* MnHfF6 (space group R-3), same cell size and shape as MnTiF6: hybrid DFT (HSE06) maximum spin magnetic moment on a single atom 4.470 μ_B
* NiWO4 (nickel tungstate) (space group P2/c): r2SCAN+SOC (remark: not the ground state) maximum spin magnetic moment on a single atom 1.678 μ_B, maximum absolute site-resolved orbital moment m_orb 0.089 μ_B [expt.: ordered moment = 2.25 μB (single crystal, for Ni, single-crystal neutron diffraction)]
* CoAs2O6 (space group P-31m): r2SCAN+rVV10 (remark: not the ground state) maximum spin magnetic moment on a single atom 2.693 μ_B [expt.: ordered moment = 2.66 μB (for Co, low-temperature neutron powder diffraction)]
* GdGaO3 (gadolinium orthogallate) (space group R-3c), same cell size and shape as GdAlO3: hybrid DFT (HSE06) maximum spin magnetic moment on a single atom 6.919 μ_B